Na₂Cu₂Si₂O₇ (space group C2) | r2SCAN | average volume per atom: 12 Å³ per atom
Cs₂TeO₃ (space group P31m) | DD-RSH-CAM with spin-orbit coupling | calculated band gap Eg: 6.2 eV
RbAuI₂ (space group C2/c) | r2SCAN+rVV10 | density: 5.35 g/cm³ | cohesive energy per atom: 2.73 eV/atom
Ba₃P₂S₈ (space group P3̄m1) | r2SCAN+rVV10 | density: 3.68 g/cm³ | ΔE vs. competing phases: -41 meV per atom | cohesive energy per atom: 4.46 eV/atom
Rb2NaAu3As2 (space group P21/m) | r2SCAN+rVV10 | density: 7.27 g/cm³ | ΔE vs. competing phases: 17 meV per atom | cohesive energy per atom: 3.04 eV/atom
HgZnGeS₄ (space group I4̄) | PBEsol | average volume per atom: 23 Å³ per atom
rhombohedral KIO₃ | HSE06 | calculated band gap Eg: 3.6 eV [expt.: KIO3 (P1): optical gap 4.02 eV (single crystal, 298 K, optical absorption edge)]
NaMn₂O₄ (space group P2₁) | r2SCAN+U | average volume per atom: 10 Å³ per atom
LaNi₂Si₅ (space group P4mm) | r2SCAN | bulk modulus B: 129 GPa
KMoF₄ (space group Immm) | PBE | average volume per atom: 17 Å³ per atom
ZrTa₂ReOs₂ (space group P4/mmm), compare: mixture | PBEsol | GGA-PBEsol atomic volume: 16.23 Å³ per atom | E_form at the PBEsol level: -0.387 eV/atom
LiSbO₃ (space group Fddd) | PBE | average volume per atom: 12 Å³ per atom [expt.: LiSbO3 (Pnna): volume 10.78 Å³/atom (diffraction)]
LiAgAs₂S₄ (space group P1) | r2SCAN | average volume per atom: 21 Å³ per atom
LiPtGe₄ (space group I4/mcm), non-spin-polarized | r2SCAN | E_form: -0.2 eV/atom
Cs2ThAs2 (space group Ibam) | HSE06 | calculated band gap Eg: 1.7 eV
Sr₃BiO₃Br₃ (space group Cm) | HSEsol | calculated direct band gap: 4.98 eV | density: 4.10 g/cm³ | ΔE vs. competing phases: 181 meV per atom
Mg₃SbN (space group P6₃/mmc) | HSE06 | calculated band gap Eg: 0.0 eV [expt.: Mg3SbN (Pm-3m): smallest direct gap 1.3 eV (film, 295 K, optical absorption onset)]
layered perovskite Sr₂RuO₄ | PBE | average volume per atom: 14 Å³ per atom [expt.: volume 13.75 Å³/atom (diffraction)]
K₂ZnNi₃Se₄ (space group C2) | r2SCAN+rVV10 | magnetic moment per atom: 0.0 μB per atom
Mn₃Ni₄Al (space group I4/mmm) | PBEsol | largest atomic magnetic moment: 2.92 μB | Js: 0.52 T | absolute value of the spin polarization at EF: 77 % | min(E_non-FM) − EFM: -198 meV per magnetic atom
VWO₄ (space group C2/m) | r2SCAN+rVV10 | magnetic moment per atom: 0.3 μB per atom
Ba₅Al₁₆S₂₉ (space group P1) | HSEsol | calculated band gap Eg: 3.6 eV
RbFeCl₃ (space group I4₁32) | r2SCAN | average volume per atom: 25 Å³ per atom
V₂(BO₃)(CO₃) (space group P2/c) | r2SCAN | average volume per atom: 10 Å³ per atom